Simulation summary

According to r2SCAN+U, Fe2SiO4 (Pnma) has a volume of 11.1 Å3/atom. Measurements on Fe2SiO4 (Pnma) find a volume of 10.78 Å³/atom (296 K, diffraction).